Simulation summary

Compound & Space group & Case & Theory & Result & observed \\
\hline
rhombohedral Ag$_6$Pd & R$\bar{3}$ & - & EAM (force field) & lowest zone-center optical phonon frequency (negative if imaginary) 91.71 cm^-1 & - \\
rhombohedral Ir$_3$Te$_4$ & R$\bar{3}$m & under biaxial strain of -1.6% in the (11$\bar{2}$0) plane & PBEsol & computed band gap E$_g$ 0.0 eV & - \\
monoclinic Ta$_3$NbO$_{10}$ & Cm & at 4 GPa & HSE06 & computed minimum direct band gap 3.358 eV & - \\
Cs2MnF6 & P-3m1 & +2% biaxial strain in the (0001) plane, other dimensions held & B1WC & net magnetic moment μ 0.3 μB/atom & - \\
rhombohedral Zr$_5$Zn$_2$C$_3$ & R$\bar{3}$m & - & r²SCAN & lattice parameter a 3.325 Å; lattice parameter c 51.16 Å; density 6.333 g cm⁻³; average nearest-neighbor distance 2.435 Å & - \\
rhombohedral TlInB$_2$O$_6$ & R$\bar{3}$ & under biaxial strain of -2% in the (11$\bar{2}$0) plane & r²SCAN & hole effective mass (harmonic mean over directions) 1.336 m_0; E$_{strain}$ 7.151 meV/atom; avg. in-plane stress (+ = tension) -4.991 GPa & - \\
orthorhombic Nb$_4$Ga$_3$Al & Pmm2 & - & r²SCAN & elastic Debye temperature θ$_D$ 419.0 K & - \\
InWN3 & Pmc21 & - & RS-DDH & threshold energy for strong absorption (10 per micrometer) 2.301 eV; spectral reflectance at 589 nm 37.09 %; index of refraction at 589 nm 4.092; extinction coefficient k at 589 nm 0.300; index of refraction at 193 nm 2.271; extinction coefficient k at 193 nm 1.756 & - \\
cubic silicon dioxide & Ia$\bar{3}$d & under biaxial strain of +0.75% in the (111) plane & BKS (force field) & average volume per atom 18 Å3/atom & unstrained SiO2 (P3221): volume 12.56 Å³/atom (298 K, diffraction) \\
monoclinic Al$_5$InNP$_3$As$_2$ & Pm & - & SOGGA11 & bulk modulus B$_0$ 85 GPa & - \\
tetragonal Pt$_5$NiZn$_4$ & P4/mmm & - & vdW-DF-cx & computed band gap E$_g$ 0.0 eV & - \\
hexagonal SrCuGa & P6$_3$/mmc & - & HSEsol & lowest zone-center optical phonon frequency (negative if imaginary) 69.66 cm^-1 & - \\